Computed values

PET-OMAD-S (machine-learned potential) gives Cd3Mg2Se5 [R-3m] (+5.4% shear strain between [1-100] and [11-20]) (remark: without LO-TO splitting) a highest phonon wavenumber at q = 0 (without LO–TO splitting) of 281 1/cm. optB86b-vdW predicts that Cl3InLi2 [Immm] (remark: without LO-TO splitting) has a highest phonon wavenumber at q = 0 (without LO–TO splitting) of 353 1/cm. DFT-r2SCAN predicts that Cd4HgO5 [I4/m] (remark: without LO-TO splitting) has a highest phonon wavenumber at q = 0 (without LO–TO splitting) of 386 1/cm. rVV10 predicts that InSbS3 [Cmc21] (remark: without LO-TO splitting) has a highest phonon wavenumber at q = 0 (without LO–TO splitting) of 293 1/cm. DFT-PBEsol predicts that LaIrZn [P-6m2] (+0.8% uniaxial strain along [1-100]) (remark: without LO-TO splitting) has a highest phonon wavenumber at q = 0 (without LO–TO splitting) of 224 1/cm. DFT-HSE06 gives Ag5Cd [F-43m] (remark: without LO-TO splitting) a highest phonon wavenumber at q = 0 (without LO–TO splitting) of 246 1/cm. r²SCAN+D3(BJ)-ATM gives Ca3O4Sr [Pm-3m] (+1% biaxial strain in the (001) plane) (remark: without LO-TO splitting) a highest phonon wavenumber at q = 0 (without LO–TO splitting) of 418 1/cm. PET-OMat-S (machine-learned potential) gives MoRu2Cu [P4/mmm] (remark: without LO-TO splitting) a highest phonon wavenumber at q = 0 (without LO–TO splitting) of 217 1/cm. DFT-PBEsol gives AlMoW2 [Ama2] (remark: without LO-TO splitting) a highest phonon wavenumber at q = 0 (without LO–TO splitting) of 355 1/cm. DFT-r2SCAN gives CuTe4Zn3 [P-43m] (+2% biaxial strain in the (110) plane) (remark: without LO-TO splitting) a highest phonon wavenumber at q = 0 (without LO–TO splitting) of 175 1/cm. In experiments on unstrained SiO2 (P42/mnm), the highest zone-centre phonon is 966.2 cm⁻¹ (Raman). non-SCC DFTB (tight binding) gives SiO2 [P6322] (+1.6% uniaxial strain along [0001]) (remark: without LO-TO splitting) a highest phonon wavenumber at q = 0 (without LO–TO splitting) of 1210 1/cm. DFT-PBEsol predicts that LaNiCuGa [R3m] (remark: without LO-TO splitting) has a highest phonon wavenumber at q = 0 (without LO–TO splitting) of 237 1/cm. DFT-r2SCAN predicts that Ba4O5Pb [I4] (+1% biaxial strain in the (001) plane) (remark: without LO-TO splitting) has a highest phonon wavenumber at q = 0 (without LO–TO splitting) of 402 1/cm. MACE-MPA-0 (machine-learned potential) predicts that Ir5Al4Ge [P4/mmm] (+2% uniaxial strain along [110]) (remark: without LO-TO splitting) has a highest phonon wavenumber at q = 0 (without LO–TO splitting) of 390 1/cm. DFT-HSE06 predicts that Al3AsInSb3 [Cm] (at 3 GPa) (remark: without LO-TO splitting) has a highest phonon wavenumber at q = 0 (without LO–TO splitting) of 373 1/cm. Experimentally, unstrained ZrGeO4 (I41/a) has a highest zone-centre phonon of 802 cm⁻¹ (powder, Raman spectroscopy). DFT-HSE06 gives ZrGeO4 [I41/a] (-0.75% biaxial strain in the (001) plane) (remark: without LO-TO splitting) a highest phonon wavenumber at q = 0 (without LO–TO splitting) of 819 1/cm. DFT-HSE06 predicts that F6ScZr [Fm-3m] (remark: without LO-TO splitting) has a highest phonon wavenumber at q = 0 (without LO–TO splitting) of 523 1/cm. PET-OMAD-S (machine-learned potential) gives Br6In2LaNa [R3] (remark: without LO-TO splitting) a highest phonon wavenumber at q = 0 (without LO–TO splitting) of 145 1/cm. MACE-MPA-0+D3(BJ) (machine-learned potential) predicts that K2LiSb [F-43m] (remark: without LO-TO splitting) has a highest phonon wavenumber at q = 0 (without LO–TO splitting) of 234 1/cm. DFT-HSE06 gives HfN3Sc2 [I4/mmm] (remark: without LO-TO splitting) a highest phonon wavenumber at q = 0 (without LO–TO splitting) of 597 1/cm. PET-OMat-S (machine-learned potential) predicts that C4SiTi2W [P3m1] (remark: without LO-TO splitting) has a highest phonon wavenumber at q = 0 (without LO–TO splitting) of 772 1/cm. Stillinger-Weber (force field) gives Zn5S2SeTe2 [R3m] (+1.5% uniaxial strain along [1-100]) (remark: without LO-TO splitting) a highest phonon wavenumber at q = 0 (without LO–TO splitting) of 439 1/cm. DFT-PBEsol predicts that In4PAsSb2 [Pmm2] (+1% biaxial strain in the (001) plane) (remark: without LO-TO splitting) has a highest phonon wavenumber at q = 0 (without LO–TO splitting) of 275 1/cm. PET-OMat-S+D3(BJ) (machine-learned potential) predicts that AgCdLaSb2 [P3m1] (at 4 GPa) (remark: without LO-TO splitting) has a highest phonon wavenumber at q = 0 (without LO–TO splitting) of 162 1/cm.